Ba1 Hf1 Mo1 O6 in F-43m; PBE; mean electronic dielectric constant ε_∞ 6.194
gamma-GaSe in R3m, (0001) in-plane biaxial strain of -1.5%; PBE+D3(BJ) (remark: doubtful); mean electronic dielectric constant ε_∞ 7.920; zero-frequency electronic refractive index (directional average) 2.814; vs measured: unstrained GaSe (phase not stated): electronic permittivity = 7.443 (high frequency), refractive index = 2.6 (mid-infrared)
zincblende ZnSe, (111) in-plane biaxial strain of -1%; PBE (remark: doubtful); mean electronic dielectric constant ε_∞ 7.332; zero-frequency electronic refractive index (directional average) 2.708; vs measured: unstrained ZnSe (F-43m): electronic permittivity = 5.7, refractive index = 2.4 (infrared)
B1 N1 in F-43m, P = 1.5 GPa; PBE; mean electronic dielectric constant ε_∞ 4.610; zero-frequency electronic refractive index (directional average) 2.147; birefringence Δn (n_e − n_o) 0.000; vs measured: B1 N1 (F-43m) at ambient pressure: refractive index = 2.1 (300 K, infrared); B1 N1 (cubic, F-43m) at ambient pressure: electronic permittivity = 4.5 (300 K); B1 N1 (hexagonal layered (hBN), P63/mmc) at ambient pressure: size of the birefringence = 0.9 (single crystal, at 250 nm, optically negative, imaging spectroscopic ellipsometry)
Ca2NH in P-3m1, -1% uniaxial strain along [0001]; PBE; mean electronic dielectric constant ε_∞ 5.501
defect chalcopyrite ZnGa2Te4; PBEsol (remark: doubtful); mean electronic dielectric constant ε_∞ 11.09; zero-frequency electronic refractive index (directional average) 3.330
Pt2 S6 Sn1 in P-31m; PBE+D3(BJ) (remark: doubtful); mean electronic dielectric constant ε_∞ 11.04; zero-frequency electronic refractive index (directional average) 3.323
O3 Sr1 Ti1 in P4mm; AM05; mean electronic dielectric constant ε_∞ 6.159; zero-frequency electronic refractive index (directional average) 2.482; birefringence Δn (n_e − n_o) -0.061; vs measured: O3 Sr1 Ti1 (Pm-3m): electronic permittivity = 6.1 (from refractive index squared), refractive index = 2.264 (at 2000 nm, minimum deviation in a prism); O3 Sr1 Ti1 (phase not stated): size of the birefringence = 0.001 (single crystal, 99% 18O-substituted, ferroelectric, approximate low-temperature maximum, zero field, rotating analyzer)
ordered Al0.75In0.25As in P-43m, +1% uniaxial strain parallel to [110]; PBE (remark: doubtful); mean electronic dielectric constant ε_∞ 10.90; zero-frequency electronic refractive index (directional average) 3.302
tetragonal ZrOS, (001) in-plane biaxial strain of +1%; LDA (remark: doubtful); mean electronic dielectric constant ε_∞ 10.49; zero-frequency electronic refractive index (directional average) 3.239
ordered Mg0.25Cd0.25Zn0.5O in Pmm2; LDA (remark: doubtful); mean electronic dielectric constant ε_∞ 5.196; zero-frequency electronic refractive index (directional average) 2.280
Hf1 O3 Sr1 in P4mm; PBEsol; mean electronic dielectric constant ε_∞ 4.418; zero-frequency electronic refractive index (directional average) 2.102; birefringence Δn (n_e − n_o) -0.002
F1 N1 Ti1 in F-43m; PBE; mean electronic dielectric constant ε_∞ 10.44; zero-frequency electronic refractive index (directional average) 3.231; birefringence Δn (n_e − n_o) 0.000
rhombohedral BaTiO3 in R3m, -2% uniaxial strain along [0001]; PBE; mean electronic dielectric constant ε_∞ 5.697; zero-frequency electronic refractive index (directional average) 2.387; birefringence Δn (n_e − n_o) -0.140; vs measured: unstrained BaTiO3 (P4mm): electronic permittivity = 5.76 (approximate, square of visible refractive index 2.4), refractive index = 2.4 (average), size of the birefringence = 0.07 (single crystal)
ZnTe in F-43m, +3% biaxial strain in the (001) plane, other dimensions held; PBEsol (remark: doubtful); mean electronic dielectric constant ε_∞ 9.416; vs measured: unstrained ZnTe (F-43m): electronic permittivity = 7.28
Al1 N1 in Fm-3m; r2SCAN; mean electronic dielectric constant ε_∞ 4.749; zero-frequency electronic refractive index (directional average) 2.179; birefringence Δn (n_e − n_o) 0.000; vs measured: Al1 N1 (P63mc): electronic permittivity = 4.6, refractive index = 2.15 (infrared)
rutile GeO2 in P42/mnm; PBE (remark: doubtful); mean electronic dielectric constant ε_∞ 4.574; zero-frequency electronic refractive index (directional average) 2.139; vs measured: electronic permittivity = 4.1 (in the basal plane), refractive index = 2.016 (crystalline, 6-coordinated Ge, at 589 nm, mean over crystal directions if anisotropic)
Al2 Ga3 In1 N6 in P-4m2, (001) in-plane biaxial strain of +3%, no out-of-plane cell relaxation; r2SCAN; mean electronic dielectric constant ε_∞ 5.846
antifluorite Rb2Se, (110) in-plane biaxial strain of +2.4%, no out-of-plane cell relaxation; PBEsol+D3(BJ); mean electronic dielectric constant ε_∞ 3.376; zero-frequency electronic refractive index (directional average) 1.837
O4 Si1 Te1 in Cmmm; PBE (remark: doubtful); mean electronic dielectric constant ε_∞ 7.456; zero-frequency electronic refractive index (directional average) 2.731
fluorite-type MgF2; PBEsol; mean electronic dielectric constant ε_∞ 2.164; zero-frequency electronic refractive index (directional average) 1.471; birefringence Δn (n_e − n_o) 0.000; vs measured: MgF2 (P42/mnm): refractive index = 1.38 (at 500 nm), size of the birefringence = 0.012 (single crystal, at 589.3 nm); MgF2 (rutile, P42/mnm): electronic permittivity = 1.9
ScInN2 in P3m1; PBE; mean electronic dielectric constant ε_∞ 6.827; zero-frequency electronic refractive index (directional average) 2.613
ordered In0.5Al0.5N in P3m1; AM05 (remark: doubtful); mean electronic dielectric constant ε_∞ 6.497; zero-frequency electronic refractive index (directional average) 2.549
Ba2 Hf1 O4 in I4/mmm, P = 4 GPa; PBE; mean electronic dielectric constant ε_∞ 4.390